When trigonal Li2ReRu2Rh3 (space group No. 156) is calculated with r²SCAN (remark: the magnetic order is undecided), the largest atom-resolved magnetic moment is 0.39 Bohr magnetons, the μ_0M_s is 0.05 T, the unsigned degree of spin polarisation at EF is 9 % and the magnetic energy difference ΔE = E_other − EFM (lowest-energy other order) is 0.4 meV per magnetic atom.
When tetrataenite (FeNi) is calculated with r²SCAN, the largest atom-resolved magnetic moment is 2.95 Bohr magnetons, the μ_0M_s is 1.84 T, the unsigned degree of spin polarisation at EF is 55 % and the magnetic energy difference ΔE = E_other − EFM (lowest-energy other order) is 137 meV per magnetic atom. Experimentally, Fe0.5Ni0.5 (alloy, Fm-3m) has an ordered moment of 2.54 μB (single crystal, for Fe, 300 K, disordered, neutron scattering). Experimentally, FeNi (Fm-3m) has a saturation magnetisation of 1.596 T (298 K).
When TiFeH2 (space group Cmmm) is calculated with r²SCAN, the largest atom-resolved magnetic moment is 1.71 Bohr magnetons, the μ_0M_s is 0.00 T, the unsigned degree of spin polarisation at EF is 0.0 % and the magnetic energy difference ΔE = E_other − EFM (lowest-energy other order) is -108 meV per magnetic atom.
We ran r²SCAN on tetragonal LiMgOsH6 (space group No. 115) (remark: the magnetic order is undecided) and found that its largest atom-resolved magnetic moment is 0.29 Bohr magnetons, its μ_0M_s is 0.00 T, its unsigned degree of spin polarisation at EF is 0.0 % and its magnetic energy difference ΔE = E_other − EFM (lowest-energy other order) is -1 meV per magnetic atom.
When Ni2PtCuN (space group P4/mmm) is calculated with r²SCAN (remark: the magnetic order is undecided), the largest atom-resolved magnetic moment is 0.43 Bohr magnetons, the μ_0M_s is 0.23 T, the unsigned degree of spin polarisation at EF is 41 % and the magnetic energy difference ΔE = E_other − EFM (lowest-energy other order) is 4 meV per magnetic atom.
When monoclinic MnSbSe2Cl (space group No. 12) is calculated with r²SCAN+rVV10, the largest atom-resolved magnetic moment is 4.41 Bohr magnetons, the μ_0M_s is 0.00 T and the magnetic energy difference ΔE = E_other − EFM (lowest-energy other order) is -24 meV per magnetic atom.
When rhombohedral lanthanum cobalt manganese oxide is calculated with r²SCAN+U, the largest atom-resolved magnetic moment is 2.76 Bohr magnetons and the μ_0M_s is 0.59 T. Experiment gives La2CoMnO6 (P21/c) a saturation moment per atom of 0.568 μB (powder, 5 K, vibrating-sample magnetometry at 5 T).
When tetragonal ZrAu2 (space group No. 139) is calculated with r²SCAN, the largest atom-resolved magnetic moment is 0.22 Bohr magnetons, the μ_0M_s is 0.00 T, the unsigned degree of spin polarisation at EF is 0.0 % and the magnetic energy difference ΔE = E_other − EFM (lowest-energy other order) is -1 meV per magnetic atom.
We ran GGA-PBEsol on CaCu5-type lanthanum pentanickel (space group No. 191) (remark: the magnetic order is undecided) and found that its largest atom-resolved magnetic moment is 0.33 Bohr magnetons, its μ_0M_s is 0.18 T, its unsigned degree of spin polarisation at EF is 25 % and its magnetic energy difference ΔE = E_other − EFM (lowest-energy other order) is 3 meV per magnetic atom.
We ran r²SCAN+U on monoclinic NaMn2O4 (space group No. 10) (remark: the magnetic order is undecided) and found that its largest atom-resolved magnetic moment is 3.37 Bohr magnetons, its μ_0M_s is 0.95 T and its magnetic energy difference ΔE = E_other − EFM (lowest-energy other order) is 0.0 meV per magnetic atom.
When rhombohedral copper trifluoride (space group No. 167) is calculated with DFT-LDA, the largest atom-resolved magnetic moment is 0.69 Bohr magnetons, the μ_0M_s is 0.00 T and the magnetic energy difference ΔE = E_other − EFM (lowest-energy other order) is -49 meV per magnetic atom.
We ran r²SCAN+rVV10 on hexagonal KZr2Te3 (space group No. 187) (remark: the magnetic order is undecided) and found that its largest atom-resolved magnetic moment is 0.19 Bohr magnetons, its μ_0M_s is 0.04 T, its unsigned degree of spin polarisation at EF is 46 % and its magnetic energy difference ΔE = E_other − EFM (lowest-energy other order) is 0.0 meV per magnetic atom.
We ran r²SCAN+U on Ca2CoMoO6 (space group R3) and found that its largest atom-resolved magnetic moment is 2.58 Bohr magnetons, its μ_0M_s is 0.00 T and its magnetic energy difference ΔE = E_other − EFM (lowest-energy other order) is -10 meV per magnetic atom.
When Y4BCF (space group R-3m) is calculated with GGA-PBEsol (remark: the magnetic order is undecided), the largest atom-resolved magnetic moment is 0.23 Bohr magnetons, the μ_0M_s is 0.00 T, the unsigned degree of spin polarisation at EF is 0.0 % and the magnetic energy difference ΔE = E_other − EFM (lowest-energy other order) is -4 meV per magnetic atom.
We ran r²SCAN on Fe3V3AsSe3 (space group R3m) and found that its largest atom-resolved magnetic moment is 2.37 Bohr magnetons, its μ_0M_s is 0.00 T, its unsigned degree of spin polarisation at EF is 100 % and its magnetic energy difference ΔE = E_other − EFM (lowest-energy other order) is -166 meV per magnetic atom.
When tetragonal ThMn2Ge2 (space group No. 139) is calculated with r²SCAN, the largest atom-resolved magnetic moment is 3.60 Bohr magnetons, the μ_0M_s is 0.00 T, the unsigned degree of spin polarisation at EF is 0.0 % and the magnetic energy difference ΔE = E_other − EFM (lowest-energy other order) is -135 meV per magnetic atom. As measured, ThMn2Ge2 (phase not stated) has an ordered moment of 1.8 μB (for Mn, 80 K, approximate, common to the compound series, neutron diffraction).